{"compound": "hexagonal Mn3Pt", "space_group": "No. 194", "method": "GGA-PBEsol", "remark": "without LO-TO splitting", "highest phonon wavenumber at q = 0 (without LO–TO splitting) [cm⁻¹]": 318}
{"compound": "cubic CsRbAuCl", "space_group": "No. 216", "method": "GGA-PBEsol", "remark": "without LO-TO splitting", "highest phonon wavenumber at q = 0 (without LO–TO splitting) [cm⁻¹]": 87}
{"compound": "monoclinic CdPSeS2", "space_group": "No. 12", "method": "HSE06+D3", "remark": "without LO-TO splitting", "highest phonon wavenumber at q = 0 (without LO–TO splitting) [cm⁻¹]": 580}
{"compound": "CaF2", "space_group": "Fm-3m", "system": "-1% uniaxial strain along [110]", "method": "GGA-PBEsol", "remark": "without LO-TO splitting", "highest phonon wavenumber at q = 0 (without LO–TO splitting) [cm⁻¹]": 323, "experiment": "unstrained CaF2 (fluorite, Fm-3m): highest zone-centre phonon 323 cm⁻¹ (single crystal, 300 K, Raman spectroscopy)"}
{"compound": "hexagonal Y2AgAuTe", "space_group": "No. 187", "system": "at a pressure of 3 GPa", "method": "MACE-MPA-0 (machine-learned potential)", "remark": "without LO-TO splitting", "highest phonon wavenumber at q = 0 (without LO–TO splitting) [cm⁻¹]": 193}
{"compound": "orthorhombic Ta2NbMoP4", "space_group": "No. 25", "method": "MACE-MPA-0 (machine-learned potential)", "remark": "without LO-TO splitting", "highest phonon wavenumber at q = 0 (without LO–TO splitting) [cm⁻¹]": 263}
{"compound": "tetragonal aluminum orthoniobate (AlNbO4)", "space_group": "No. 109", "method": "HSE12s", "remark": "without LO-TO splitting", "highest phonon wavenumber at q = 0 (without LO–TO splitting) [cm⁻¹]": 904}
{"compound": "monoclinic Ag4AuSn", "space_group": "No. 5", "method": "GGA-PBEsol", "remark": "without LO-TO splitting", "highest phonon wavenumber at q = 0 (without LO–TO splitting) [cm⁻¹]": 163}
{"compound": "rhombohedral HfSnPtSe6", "space_group": "No. 146", "system": "biaxially strained by -1.2% in the (0001) plane", "method": "rVV10", "remark": "without LO-TO splitting", "highest phonon wavenumber at q = 0 (without LO–TO splitting) [cm⁻¹]": 213}
{"compound": "SrZnO2", "space_group": "R-3m", "system": "+1% biaxial strain in the (10-10) plane", "method": "r²SCAN", "remark": "without LO-TO splitting", "highest phonon wavenumber at q = 0 (without LO–TO splitting) [cm⁻¹]": 757}
{"compound": "Ga2Al2BSb5", "space_group": "R3m", "method": "GGA-PBEsol", "remark": "without LO-TO splitting", "highest phonon wavenumber at q = 0 (without LO–TO splitting) [cm⁻¹]": 547}
{"compound": "rhombohedral BaCa2SeO6", "space_group": "No. 148", "system": "biaxially strained by -2% in the (0001) plane", "method": "PET-OMat-S (machine-learned potential)", "remark": "without LO-TO splitting", "highest phonon wavenumber at q = 0 (without LO–TO splitting) [cm⁻¹]": 669}
{"compound": "Ca2Co2Ge2C", "space_group": "C2/m", "method": "GGA-PBEsol", "remark": "without LO-TO splitting", "highest phonon wavenumber at q = 0 (without LO–TO splitting) [cm⁻¹]": 908}
{"compound": "tetragonal Ca10CuAg", "space_group": "No. 139", "method": "PET-OMat-S (machine-learned potential)", "remark": "without LO-TO splitting", "highest phonon wavenumber at q = 0 (without LO–TO splitting) [cm⁻¹]": 174}
{"compound": "orthorhombic ScSF", "space_group": "No. 62", "method": "r²SCAN", "remark": "without LO-TO splitting", "highest phonon wavenumber at q = 0 (without LO–TO splitting) [cm⁻¹]": 401}
{"compound": "monoclinic Ti2Au3", "space_group": "No. 12", "method": "HSE", "remark": "doubtful; without LO-TO splitting", "highest phonon wavenumber at q = 0 (without LO–TO splitting) [cm⁻¹]": 230}